Q: What does HSE06 hybrid DFT give for trigonal Zr3TeCl7 in P3m1?
A: The calculated band gap is 1.11 eV.

Q: What does r2SCAN meta-GGA give for MnNi4Al3 in Im-3m?
A: The density is 6.51 g/cm³, the energy above competing phases is 22 meV/atom, the cohesive energy is 4.64 eV/atom and the states at Fermi level is 0.37 per eV per atom.

Task: estimate the r2SCAN meta-GGA result for the (100) surface plane of monoclinic Ag8GaAl2 in C2/m.
Answer: work function 4.24 eV

Task: estimate the r2SCAN meta-GGA result for the (111) surface plane of cubic PdGe32Si31 in P-43m.
Answer: surface energy 1.38 J/m²

Task: estimate the RPBE result for the (111) surface of PuIn7 in Fm-3m.
Answer: adsorption energy of H by RPBE 0.17 eV, adsorption energy of O by RPBE -0.58 eV and adsorption energy of H less that of O by RPBE 0.75 eV

Task: estimate the r²SCANh result for monoclinic Cu2CdSnSeS3 in Cm.
Answer: energy of formation -0.55 eV per atom

Q: What does r2SCAN meta-GGA give for NaCl-type gallium telluride?
A: The volume is 25.1 Å³ per atom.
In experiments on GaTe (C2/m), the volume is 29.94 Å³/atom (diffraction).

Task: estimate the HSEsol result for triclinic ordered AgCuAl2Te3.75S0.25 in P1.
Answer: net moment 0.00 μB per atom